DFT results

K₃Pm₃ZrS₈ in R3̄m | HSE06 (remark: 4f levels left out) | computed minimum vertical gap between the valence and conduction bands 2.71 eV
Li₂RuO₄ in P4₁22 | HSE06 | computed minimum vertical gap between the valence and conduction bands 0.53 eV
CsTlPb₂Cl₆ in Amm2 | HSE06 | computed minimum vertical gap between the valence and conduction bands 3.21 eV | computed E_g (with SOC) 2.17 eV | computed smallest direct gap including spin–orbit coupling (SOC) 2.17 eV
C₁₂H₁₄AgF₆N₆Sb in C2/c | HSE06 | computed minimum vertical gap between the valence and conduction bands 3.13 eV | computed E_g (with SOC) 3.11 eV | computed smallest direct gap including spin–orbit coupling (SOC) 3.13 eV
CsUI₆ in R3̄ | HSE06 | computed minimum vertical gap between the valence and conduction bands 1.89 eV
Ac₃Mg₂TaO₉ in P3̄m1 | r²SCAN | computed minimum vertical gap between the valence and conduction bands 3.98 eV | computed E_g (with SOC) 3.86 eV
C₄N₅S₃Cl₃ in P2₁/m | HSE06 | computed minimum vertical gap between the valence and conduction bands 2.41 eV | computed E_g (with SOC) 2.28 eV
Zn₂BeO₃ in Imm2 | HSE06 | computed minimum vertical gap between the valence and conduction bands 3.58 eV | computed E_g (with SOC) 3.58 eV
Gd₃AgO₆ in P1̄ | r²SCAN | computed minimum vertical gap between the valence and conduction bands 1.47 eV
Li2InNpO6 in R3 | HSE06 | computed minimum vertical gap between the valence and conduction bands 2.84 eV | computed E_g (with SOC) 2.54 eV | computed smallest direct gap including spin–orbit coupling (SOC) 2.59 eV
CdScPuO6 in P-31c | r²SCAN | computed minimum vertical gap between the valence and conduction bands 1.74 eV | computed E_g (with SOC) 1.39 eV
GaSeCl in Pmn21 | HSE06 | computed minimum vertical gap between the valence and conduction bands 3.88 eV | computed E_g (with SOC) 3.76 eV
KHoS₂ in R3̄m | HSE06 (remark: 4f levels left out) | computed minimum vertical gap between the valence and conduction bands 4.03 eV
ErSc2In3Se6 in C2/m | HSE06 (remark: 4f levels left out) | computed minimum vertical gap between the valence and conduction bands 1.22 eV
HfNb3(PO4)6 in R3 | r²SCAN | computed minimum vertical gap between the valence and conduction bands 0.13 eV | computed E_g (with SOC) 0.12 eV
AgCSO3F3 in R-3 | HSE06 | computed minimum vertical gap between the valence and conduction bands 5.45 eV | computed E_g (with SOC) 4.70 eV
CsKSe in Pnma | r2SCAN+rVV10 | computed minimum vertical gap between the valence and conduction bands 2.77 eV
Ra₂MgNpO₆ in Fm3̄m | HSE06 | computed minimum vertical gap between the valence and conduction bands 4.01 eV
CsNaNbCl₆ in P3̄1c | HSE06 | computed minimum vertical gap between the valence and conduction bands 1.61 eV
Ba2Nb15O32 in R-3 | HSE06 | computed minimum vertical gap between the valence and conduction bands 0.11 eV
AgGaSeS in Cc | HSE06 | computed minimum vertical gap between the valence and conduction bands 1.80 eV | computed E_g (with SOC) 1.78 eV; vs lab value: AgGaSeS (alloy, I-42d): band gap 2.33 eV (nanostructure, UV-vis absorption edge extrapolation)
K₂Ti₂O₅ in C2/m | HSE06 | computed minimum vertical gap between the valence and conduction bands 5.06 eV | computed E_g (with SOC) 5.05 eV
CeIClF in R3m | HSE06 | computed minimum vertical gap between the valence and conduction bands 4.04 eV
Ba4SiP4 in P42/nmc | HSE06 | computed minimum vertical gap between the valence and conduction bands 1.14 eV | computed E_g (with SOC) 0.96 eV
Na₂PtBr₆ in P2₁/c | r2SCAN+rVV10 | computed minimum vertical gap between the valence and conduction bands 1.84 eV | computed E_g (with SOC) 1.75 eV
MnV(PO₄)₂F₂ in P1̄ | HSE06 | computed minimum vertical gap between the valence and conduction bands 2.53 eV
Ti₂TeS₂ in P2₁/m | HSE06 | computed minimum vertical gap between the valence and conduction bands 0.31 eV | computed E_g (with SOC) 0.15 eV | computed smallest direct gap including spin–orbit coupling (SOC) 0.19 eV
monoclinic ScOF | GW (G₀W₀@r2SCAN) | computed minimum vertical gap between the valence and conduction bands 7.58 eV | VBM quasiparticle weight Z 0.77 | quasiparticle weight at the conduction band minimum 0.79
Ca₃MoO₆ in P2₁/c | GW (G₀W₀@r2SCAN) | computed minimum vertical gap between the valence and conduction bands 4.50 eV | VBM quasiparticle weight Z 0.73 | quasiparticle weight at the conduction band minimum 0.78 | computed E_g (with SOC) 4.26 eV | computed smallest direct gap including spin–orbit coupling (SOC) 4.49 eV
Cs3PdCl5 in P4/mbm | r2SCAN+rVV10 | computed minimum vertical gap between the valence and conduction bands 2.23 eV
TlCoTaS3 in P21/m | HSE06 | computed minimum vertical gap between the valence and conduction bands 0.88 eV
C₁₂H₁₆N₂NiO₈ in P1̄ | HSE06 | computed minimum vertical gap between the valence and conduction bands 4.10 eV